When monoclinic Nb2VRe in P2/m is calculated with PET-OMat-S (machine-learned potential), the volume is 16.2 Å³ per atom. We ran DFT-PBEsol on cubic ScN and found that its lattice constant a is 4.473 Å, its density is 4.378 g/cm³, its mean distance to the nearest neighbour is 2.236 Å and its shortest distance from Sc to another atom is 2.236 Å. In experiments on it, a = 4.44 Å (diffraction) and the density is 4.2 g/cm³. When cubic ZrCd3 in Pm-3m is calculated with PET-MAD-S 1.6 (machine-learned potential), the volume is 21.1 Å³ per atom. Experiment gives ZrCd3 (P4/mmm) a volume of 20.99 Å³/atom (diffraction). We ran PET-OMat-S (machine-learned potential) on W in P63/mmc and found that its volume is 16.6 Å³ per atom. As measured, W (Im-3m) has a volume of 15.85 Å³/atom (diffraction). When YTaO4 in P-4m2 is calculated with DFT (LDA), the formation energy is -3.50 eV per atom. As measured, YTaO4 (M' monoclinic, P2/c) has a formation enthalpy of -2067 kJ/mol, or -3.571 eV/atom (powder, 298 K, oxide melt solution calorimetry with literature oxide enthalpies). When Sn3CGe2 in Cm is calculated with DFT-PBEsol, the volume is 23.9 Å³ per atom. When tetragonal YSbO4 in I4_1/amd is calculated with MACE-MPA-0 (machine-learned potential), the formation energy is -2.40 eV per atom. When monoclinic EuScAl8 in C2/m is calculated with DFT (LDA), the magnetic moment is 0.68 μB per atom. When WMoP2I2 in P-6m2 is calculated with DFT-PBEsol, the density of states within about 0.2 eV of the Fermi level is 0.561 states/eV per atom. When a 2D slab of NbWSe3S is calculated with DFT-PBEsol, the lattice constant a is 6.632 Å, the lattice constant b is 11.52 Å, the mean distance to the nearest neighbour is 2.480 Å, the height between the outermost atoms is 3.391 Å, the shortest distance from S to its first shell of neighbours is 2.404 Å and the longest distance from S to its first shell of neighbours is 2.451 Å. We ran DFT-r2SCAN on orthorhombic Ca2SnO4 in Pbam (-1.5% uniaxial strain along [001], other dimensions held) and found that its energy relative to the unstrained cell is 2.482 meV/atom and its uniaxial stress, positive in tension is -4.144 GPa. We ran DFT-PBE on a 2D slab of InSe and found that its electron affinity is 4.67 eV.